First-principles data

formula  space group  system  functional  result  measured
Ti3O4  I4/mmm  -  r²SCAN+DMFT at 600 K with no U on the anions  weight of the conductivity under 0.5 eV by DMFT, as a share of the bands' 82 %; daylight transmittance of a metal's 10 nm film by DMFT 71 %; solar absorptance of a flat surface by DMFT 22.7 %; absorption coefficient at 5000 nm by DMFT 52.3 per μm; reflectance at 5000 nm by DMFT 89 %; paramagnet's gap in DMFT's optics 0.0 eV  -
Zn9Mg2Ac3  No. 71  -  r²SCAN+rVV10, with independent particles  film's extinction coefficient k at 365 nm 3.20; film's refractive index n at 365 nm 1.75  -
SnZn2SiP4  No. 82  -  r2SCAN  theoretical least direct gap 1.76 eV  -
Ba3Ag4Au4  Immm  (114) surface  r2SCAN  surface energy 0.55 J/m²  -
calcite-type InBO3  -  -  r²SCAN+rVV10  shear modulus 78 GPa; Young's modulus 205 GPa  -
Ca2AsCl  No. 166  -  r²SCAN+rVV10  lattice thermal conductivity along a at 300 K by the Boltzmann equation in r2SCAN 1.76 W/(m K); lattice thermal conductivity along b at 300 K by the Boltzmann equation in r2SCAN 1.76 W/(m K); lattice thermal conductivity along c at 300 K by the Boltzmann equation in r2SCAN 1.23 W/(m K); free path beyond which half of the heat is carried at 300 K by the Boltzmann equation in r2SCAN 5.0 nm; mean lattice thermal conductivity with one isotope of each element at 300 K by the Boltzmann equation in r2SCAN 1.60 W/(m K); share of the heat-carrying phonons' scattering that is by four-phonon collisions at 300 K by the Boltzmann equation in r2SCAN 22.0 %  -
RhRu3  No. 194  -  r2SCAN  root-mean-square Fermi velocity 5.90 10⁵ m/s; plasma frequency along a 7.22 eV; plasma frequency along b 7.22 eV; plasma frequency along c 8.04 eV  -
AlGaSb2  No. 160  -  HSE06  theoretical least direct gap 1.05 eV; theoretical band gap with spin-orbit coupling 0.82 eV  -
MoNb3Se2S6  No. 44  -  rev-vdW-DF2  volume 19.3 Å³ per atom  -
Cu2Ca3O5  No. 71  -  r2SCAN  energy of formation -2.25 eV per atom  -
Ta2Ni4O9  No. 165  -  r2SCAN  shear modulus 75 GPa; Young's modulus 200 GPa  -
HgSc2N  No. 63  -  the bands' velocities (r²SCAN, with PBEsol's spin-orbit correction)  plasma energy in r2SCAN, with any correction for spin-orbit coupling 2.60 eV  -
NiCoO3  R-3  -  r²SCAN, with independent particles  film's extinction coefficient k at 193 nm 1.60; film's refractive index n at 193 nm 1.23  -
Cs2GeAs2  No. 72  -  vdW-DF-cx  energy of formation -0.47 eV per atom  -
Ti4CN3  No. 166  -  r2SCAN  energy of formation -1.72 eV per atom  -
CdZnTe2  I-42d  carriers: electrons  PBEsol, with HSE06's band energies  acoustic phonons' share of the electrons' resistance, to the nearest 5% 5 %; electrons' density-of-states mass on HSE06's bands 0.10 mₑ  -
PdSn  Pnma  -  r2SCAN  bulk modulus 108 GPa  -
Fe3K4F12  No. 166  -  r²SCAN+U  energy of formation -2.87 eV per atom  -
AlRb2H2F3  No. 65  -  r2SCAN  electrons' distance to the next band at their edge 2.10 eV; holes' least distance to the next band, among the states near their edge 0.93 eV; hole mass in the lightest direction 1.76 mₑ; hole mass in the heaviest direction 6.18 mₑ; distance from the holes' edge to the other spin's 0.00 eV; holes' distance to the next band at their edge 1.41 eV  -
hexagonal InGaO3  P63/mmc  -  a photodiode's simulation (drift-diffusion, with HSE06's gap and AMSET on r²SCAN's bands)  bandwidth-efficiency product 0.00 GHz; quantum efficiency at 355 nm 0.00 %  -
V5Ge2B  I4/mcm  (411) surface  r2SCAN  work function 4.23 eV  -
HgTe  F-43m  no spin  r²SCANh  volume 35.1 Å³ per atom  HgTe (F-43m): volume = 33.50 Å³/atom (diffraction)
NbMgCsO4  No. 216  -  HSE06  theoretical band gap 5.55 eV  -
olivine-type GaYCaO4  No. 62  -  r2SCAN  density 4.43 g/cm³; energy above competing phases -16 meV/atom; cohesive energy 6.02 eV/atom  -
Zn3CdO4  No. 156  -  r2SCAN  bulk modulus 134 GPa  -
GeTe3  No. 14  -  HSEsol  energy of formation 0.01 eV per atom  -
(1 0 -1)-oriented Al3NiMg surface  No. 11  non-spin-polarized  r2SCAN  work function 3.42 eV  -
MnFe2Cl8  C2/m  -  r²SCAN+U+rVV10  shear modulus 6 GPa; Young's modulus 16 GPa  -
IrGaCa2O6  No. 14  -  r2SCAN  volume 11.2 Å³ per atom  -
SnCa2O4  No. 64  -  HSE06  energy of formation -2.45 eV per atom  -
Sc2YO4  No. 63  -  r2SCAN  resistivity at 300 K of a square wire 8 nm wide in r2SCAN, with any correction for spin-orbit coupling 36.1 μΩ cm; Drude lifetime of the electrons at 300 K in r2SCAN, with any correction for spin-orbit coupling 10.6 fs; phonon-limited resistivity at 77 K by Ziman's formula in r2SCAN, with any correction for spin-orbit coupling 4.41 μΩ cm; plasma energy in r2SCAN, with any correction for spin-orbit coupling 2.85 eV; rise of the phonon-limited resistivity with temperature at 300 K in r2SCAN, with any correction for spin-orbit coupling 0.440 % per K; ratio of the highest to the lowest resistivity by direction in r2SCAN, with any correction for spin-orbit coupling 7.23  -
CdMg5O6  No. 12  -  AMSET without the carriers' screening of phonons (r²SCAN's bands fitted to HSE06's, with spin-orbit coupling)  share of polar phonons in the pure crystal's scattering of electrons at 900 K 99 %; ratio of the best axis's peak power factor with electrons at 900 K by AMSET to the worst axis's at that doping 1.0; peak power factor with electrons at 900 K by AMSET along the best axis 2.0 μW/(cm K²); conductivity with 10¹⁹ electrons per cm³ at 900 K by AMSET 16 S/cm; mobility with 10¹⁹ electrons per cm³ at 900 K by AMSET 10 cm²/(V s)  -